Calculated properties

According to DFT-r2SCAN, CuAl3P2Se2 (space group P-4m2) (-1% equibiaxial strain in (001)) (remark: without LO-TO splitting) has a maximum zone-center phonon frequency (no LO-TO splitting) of 463 cm^-1.
According to SG4, Zr2In (space group I4/mmm) (remark: without LO-TO splitting) has a maximum zone-center phonon frequency (no LO-TO splitting) of 177 cm^-1.
According to PET-OMAD-S (machine-learned potential), CuInS2 (space group Pmn21) (remark: without LO-TO splitting) has a maximum zone-center phonon frequency (no LO-TO splitting) of 347 cm^-1. When CuInS2 (I-42d) is measured, the highest zone-centre phonon is 328 cm⁻¹ (infrared spectroscopy).
According to PET-OMat-S (machine-learned potential), Y4ZnGe3 (space group P4/mmm) (remark: without LO-TO splitting) has a maximum zone-center phonon frequency (no LO-TO splitting) of 199 cm^-1.
At the DFT-PBEsol level, NbAg3 (space group P4/nmm) (remark: without LO-TO splitting) shows a maximum zone-center phonon frequency (no LO-TO splitting) of 206 cm^-1.
According to DFT-PBEsol, SrRhGeSi2 (space group I4mm) (remark: without LO-TO splitting) has a maximum zone-center phonon frequency (no LO-TO splitting) of 353 cm^-1.
At the DFT (LDA) level, Cs2SeI4 (space group I4/mmm) (remark: without LO-TO splitting) shows a maximum zone-center phonon frequency (no LO-TO splitting) of 156 cm^-1.
According to SevenNet-0 (machine-learned potential), EuAgBi (space group P6_3mc) (remark: without LO-TO splitting) has a maximum zone-center phonon frequency (no LO-TO splitting) of 101 cm^-1.
At the DFT-PBEsol level, CsHHfF6 (space group P1) (on the lattice of TlHHfF6) (remark: without LO-TO splitting) shows a maximum zone-center phonon frequency (no LO-TO splitting) of 1649 cm^-1.
According to PET-MAD-S 1.6 (machine-learned potential), La2Al2S (space group R-3m) (remark: without LO-TO splitting) has a maximum zone-center phonon frequency (no LO-TO splitting) of 380 cm^-1.
According to DFT-HSE06, Fr2MoAuI6 (space group Fm-3m) (remark: without LO-TO splitting) has a maximum zone-center phonon frequency (no LO-TO splitting) of 165 cm^-1.
According to MACE-MPA-0 (machine-learned potential), Sn4MgS5 (space group R-3m) (remark: without LO-TO splitting) has a maximum zone-center phonon frequency (no LO-TO splitting) of 264 cm^-1.